LiAuSn2 [P-3m1], (10-10) surface, 15.0 Å film
functional: LDA
remark: doubtful: it includes the strain energy of another functional's geometry
E$_{surf}$: 0.80 J/m²

BiSb$_{3}$SeTe$_{5}$ [Cm]
functional: PET-OMAD-S (machine-learned potential)
cell volume per atom: 31.0 A^3/atom

Hf$_{3}$Nb$_{2}$C$_{5}$ [C2/m], S atom occupying a C lattice site (site 3 of 3), 1 out of 15
functional: PBEsol
remark: doubtful: it relaxed to a cell whose proportions differ from the given one's by over 8%
density of states within about 0.4 eV of the Fermi energy: 0.271 states/eV per atom

Sc$_{2}$VN$_{3}$ [P-3m1], (10-10) facet, 8.0 Å thick
functional: r2SCAN+D3(BJ)
E$_{surf}$: 3.00 J/m²

NbW3 [Cmmm]
functional: PBEsol
calculated VBM–CBM gap: 0.00 eV

L12 Fe3Pt [Pm-3m]
functional: r2SCAN
total magnetic moment per atom: 2.36 μB per atom
lab value: saturation moment per atom = 2.15 μB

GaB$_{5}$As$_{6}$ [Cm], Si atom occupying an As lattice site (site 5 of 6), 1 out of 18
functional: PBEsol
remark: doubtful: it includes the strain energy of another functional's geometry
substitution energy E$_{sub}$: 0.20 eV

ordered Cd$_{0.5}$Hg$_{0.5}$Se$_{0.25}$Te$_{0.75}$ [R3m], (11-20) facet, 6.9 Å thick
functional: PBE
IP: 5.21 eV

ZrTaC2 [R-3m], Ti substituting for Ta, 1 in 7
functional: PBEsol
density of states within about 0.4 eV of the Fermi energy: 0.273 states/eV per atom

anti-NiAs-type niobium nitride
functional: PBEsol
E$_{f}$: -1.36 eV/atom
lab value: NbN (phase not stated): formation enthalpy = -56.2 kcal/mol (298 K)

1T-TaSe2 [P-3m1], Al substituting for Ta, under -3% of biaxial strain in the (0001) plane, 11.1% Al
functional: PBE+D3(BJ)
unit cell dimension a: 3.337 angstrom
c-axis length: 6.222 angstrom
⟨d⟩ from the doped site to its 6 NNs: 2.497 angstrom
relative change in volume per atom: -0.421 %

SiO2 [I41/amd], N substituting for O, 12.5% N
functional: PBE
unit cell dimension a: 3.558 angstrom
c-axis length: 8.610 angstrom
⟨d⟩ from the doped site to its 3 NNs: 1.835 angstrom
relative change in volume per atom: 1.483 %

CdZnS2 [P-4m2], Ag substituting for Cd, 1 in 8
functional: PBE
substitution energy E$_{sub}$: 1.87 eV

ordered Hf$_{0.5}$Ti$_{0.5}$O$_{2}$ [Pc], neutral O vacancy (site 2 of 4), 24-atom supercell
functional: HSE06
calculated largest energy gap near the Fermi level: 3.296 eV
calculated E$_{LUMO}$ − E$_{HOMO}$: 1.285 eV
lab value: Hf0.5Ti0.5O2 (orthorhombic, Pbcn): optical gap = 3.42 eV (nanostructure, nanocrystalline sputtered film, allowed indirect transition, optical transmission)

tantalum disulfide, two-dimensional crystal
functional: PBE
unit cell dimension a: 3.341 angstrom
nearest-neighbor distance averaged over all atoms: 2.485 angstrom
thickness d from the bottommost to the topmost atom: 3.132 angstrom
average distance between Ta and its 6 nearest neighbours: 2.485 angstrom

wurtzite mercury telluride, (10-10) facet, 4.0 Å thick
functional: PBEsol
nearest-neighbor distance averaged over all atoms: 2.752 angstrom
distance between the top and bottom atomic planes of the slab: 2.086 angstrom
minimum nearest-neighbour distance: 2.752 angstrom

AlGa$_{2}$P$_{2}$As [Imm2], O atom occupying a P lattice site (next to 2 Al and 2 Ga), 1 out of 10
functional: LDA
remark: doubtful: it includes the strain energy of another functional's geometry
substitution energy E$_{sub}$: -1.44 eV

tetragonal tungsten trioxide [P4/ncc], Nb atom occupying a W lattice site, 1 out of 8
functional: SCAN
calculated E$_{LUMO}$ − E$_{HOMO}$: 0.000 eV

GdCuAs$_{2}$ [P4/nmm]
functional: PBE
cell volume per atom: 19.3 A^3/atom

GeBiSbTe₄ [C2/m, #12], 2D slab, 1 ML
functional: r2SCAN+rVV10
remark: doubtful: it includes the strain energy of another functional's geometry
E$_{f}$: -0.11 eV/atom

Sc4YN5 [C2/m]
functional: revPBE
calculated E$_{LUMO}$ − E$_{HOMO}$: 0.040 eV

MnPt$_{3}$, slab model of the (111) surface, around 9 angstroms thick, outermost manganese swapped out for tantalum
functional: r2SCAN
remark: doubtful
density of states within about 0.2 eV of the Fermi energy: 0.755 states/eV per atom

Ni$_{2}$ZnGa [P4/mmm], (110) facet, 4.0 Å thick
functional: PBE
remark: doubtful: it includes the strain energy of another functional's geometry
E$_{surf}$: 1.18 J/m²

Ba$_{2}$BiSb$_{2}$ [Immm]
functional: PBEsol
E$_{f}$: -0.86 eV/atom

copper chromium diselenide [R3m]
functional: vdW-DF2
maximum atom-resolved spin moment: 2.942 Bohr magnetons

PdNiSi2 [Pmm2]
functional: r2SCAN
unit cell dimension a: 3.213 angstrom
unit-cell parameter b: 3.269 angstrom
c-axis length: 4.887 angstrom
ρ: 7.158 g/cm³
nearest-neighbor distance averaged over all atoms: 2.354 angstrom
minimum nearest-neighbour distance: 2.295 angstrom

Cd2SeTe [P3m1], (11-20) surface, 6.7 Å film
functional: LDA
electron affinity χ: 3.98 eV

TaWSi$_{4}$ [C2/m], neutral W vacancy, 36-atom simulation cell, with respect to the elemental phases
functional: MACE-MPA-0 (machine-learned potential)
defect formation enthalpy ΔH$_{f}$: 2.94 eV

TaSn$_{2}$S$_{3}$Se$_{3}$ [Cm], two-dimensional crystal, layer count 1
functional: optB86b-vdW
calculated VBM–CBM gap: 0.00 eV

BiSb3S4Br4 [Pm]
functional: PBE+D4
average electron effective mass: 0.37 m₀

sodium yttrium sulfide [R-3m], (11-20) facet, 6.0 Å thick
functional: HSE06@PBE
calculated lowest direct bandgap: 2.884 eV

ordered Hg$_{0.5}$Zn$_{0.5}$S$_{0.75}$Se$_{0.25}$ [P3m1]
functional: PBE
lowest optical phonon frequency at Γ (imaginary shown as negative): 21.78 1/cm